Simulation summary

formula	symmetry	case	theory	remark	result	experimental value
ScGaAl2N4	P-42m	+0.5% biaxial strain in the (001) plane	DD-PBE0	-	calculated E_g 4.35 eV	-
LaScGa2	P4/mmm	-	r²SCAN+SOC	-	electronic density of states near the Fermi level (within about 0.2 eV) 0.565 states/eV per atom; mean magnitude of the group velocity on the Fermi surface 4.037 10⁵ m/s	-
TlInSe2O6F2	Pm	-	r²SCAN+D3(BJ)-ATM	-	CBM effective mass 0.63 mₑ	-
HgP2	P63/mmc	-	HSE06+D3(BJ)	-	minimum optical phonon frequency ω_min at the Γ point (imaginary modes negative) 16.73 cm⁻¹	-
AuPd	I41/amd	on the lattice of AuCu	PET-MAD-S 1.6 (machine-learned potential)	-	minimum optical phonon frequency ω_min at the Γ point (imaginary modes negative) 126.6 cm⁻¹	-
ScGaAl3As5	Imm2	-	PBEsol	-	heat of formation -0.46 eV per atom	-
KLi2As	Pmmn	-	HSE06	-	length of lattice vector a 4.436 angstrom; b 6.681 angstrom; cell length c 6.285 angstrom; ρ 2.281 g/cc; mean nearest-neighbour (NN) spacing 2.791 angstrom; average distance between As and its 6 nearest neighbours 2.601 angstrom	a = 4.458, b = 6.715, c = 6.27 Å (on the paper's own axes)
IrPd3Al4	P4/mmm	-	PBEsol	-	incompressibility 187 GPa	-
InAl3N2As2	P3m1	+1.2% shear strain between [1-100] and [11-20]	HSE12s	-	electronic density of states near the Fermi level (within about 0.2 eV) 0.036 states/eV per atom; elastic strain energy 0.292 meV/atom; shearing stress (τ) 0.467 GPa	-
Na2PbI4	Cmmm	-2.4% biaxial strain in the (001) plane	PBEsol	without LO-TO splitting	ω_max(Γ) 157 cm⁻¹	-
HfNb3Ru2	P4/mmm	-	r2SCAN	-	mean atomic volume 17.2 Å3/atom	-
TaIrSi	F-43m	-	r2SCAN	-	CBM effective mass 0.27 mₑ	-
Cd2InAl3O8	R-3m	-	AM05	-	calculated E_g 1.96 eV	-
Ba2AlNbO6	P4/mmm	-	PBEsol	-	calculated E_g 0.39 eV	-
K3H2Cl	P-3m1	-	SevenNet-0 (machine-learned potential)	-	mean atomic volume 26.6 Å3/atom	-
Cu2ZnSnS4	I-4	+1% uniaxial strain along [001]	PBEsol	-	mean atomic volume 19.4 Å3/atom	unstrained Cu2ZnSnS4 (I-4): volume = 20.02 Å³/atom (293 K, diffraction)
HfIn2	P4/mmm	-	HSEsol	-	calculated E_g 0.00 eV	-
Co2NiIn2	R3m	-	r2SCAN	-	heat of formation 0.16 eV per atom	-
Sn5S2Se2Te	R3m	-	PET-OMat-S (machine-learned potential)	-	heat of formation -0.40 eV per atom	-
Mg2AgGaTe4	I-42m	+4.5% uniaxial strain along [001], other dimensions held	PET-OMAD-S (machine-learned potential)	-	minimum optical phonon frequency ω_min at the Γ point (imaginary modes negative) 45.67 cm⁻¹	-
Sn2Sb2STe4	P-3m1	-	HSE06	doubtful: it includes the strain energy of another functional's geometry	heat of formation -0.20 eV per atom	-
Ga2AlBSb4	P-42m	-	LDA	-	mean atomic volume 25.0 Å3/atom	-
Sr2AgZn	Fm-3m	-	r2SCAN	-	heat of formation -0.18 eV per atom	-
CaAl2O4	P21/m	-	r2SCAN	-	one-third of the trace of the high-frequency dielectric tensor 3.083; direction-averaged n(0) 1.756	CaAl2O4 (P21/c): refractive index = 1.643 (at 589 nm, single value)